First-principles data

Q: What does HSE06@PBE give for a two-dimensional structure of Al4Se3S?
A: The conduction band minimum below the vacuum level is 3.6 eV.

Task: estimate the DFT-PBE result for Li2GeTeO6 (space group R3, rhombohedral) (-1% biaxial strain in the (0001) plane).
Answer: out-of-plane strain normal to (0001) 0.598 %

Task: estimate the rigid-ion Morse (force field) result for SnGeO4 (space group P2/c) (-2% biaxial strain in the (001) plane).
Answer: volume 10 A^3/atom

Task: estimate the PET-OMAD-S (machine-learned potential) result for K4PbTe3 (space group I4/mcm, tetragonal) (remark: without LO-TO splitting).
Answer: ω_max(Γ) 168 1/cm

Q: What does DFT-PBEsol give for rhombohedral LaOF?
A: The εs is 14.

As measured, unstrained Li2TiSiO5 (P4/nmm) has a = 6.438, c = 4.4 Å (X-ray powder diffraction).
Q: What does DFT-PBEsol give for Li2TiSiO5 (space group P4/nmm, tetragonal) (+0.75% biaxial strain in the (001) plane)?
A: The length of lattice vector a is 6.482 Å, the lattice parameter c is 4.340 Å, the D_calc is 3.093 g/cm³, the avg. NN distance rNN is 1.747 Å, the minimum first-shell coordination distance d_min of Si is 1.641 Å and the longest Si–neighbour distance in the first coordination sphere is 1.641 Å.

Task: estimate the DFT-PBE result for a sheet of W2TeSe3 (remark: doubtful).
Answer: conduction band minimum below the vacuum level 3.8 eV

Task: estimate the DFT (LDA) result for FeCo2Ni (space group P4/mmm, tetragonal) (remark: doubtful).
Answer: density of electronic states g(E) within roughly 0.2 eV on either side of the Fermi level 1.197 states/eV per atom, spin polarization near EF -14.35 %, second-order elastic constant C12 190.8 GPa, Voigt-Reuss-Hill Poisson ratio ν_VRH 0.284 and longitudinal wave velocity of the polycrystalline aggregate 6.357 km s⁻¹

Task: estimate the AM05 result for Nb3Co2Ni2Si5 (space group Pmm2, orthorhombic).
Answer: density of electronic states g(E) within roughly 0.4 eV on either side of the Fermi level 0.424 states/eV per atom

Q: What does DFT-PBE give for MgZnTe2 (space group R-3m, rhombohedral) (remark: doubtful: it includes the strain energy of another functional's geometry)?
A: The formation energy per atom is -0.5 eV atom⁻¹.

Q: What does DFT-PBEsol give for Ge2ZrHfO6 (space group Pmm2, orthorhombic)?
A: The CBM effective mass is 0.55 mₑ.

Task: estimate the DFT-PBEsol result for RhCo (space group P-6m2, hexagonal) (+3% biaxial strain in the (0001) plane, other dimensions held).
Answer: density of electronic states g(E) within roughly 0.2 eV on either side of the Fermi level 1.149 states/eV per atom, mean Fermi speed 3.417 10⁵ m/s, spin polarization near EF -14.95 %, maximum spin magnetic moment on a single atom 1.998 Bohr magnetons, ΔE vs. the undeformed cell 37.40 meV per atom and mean in-plane normal stress in the tension-positive convention 15.09 GPa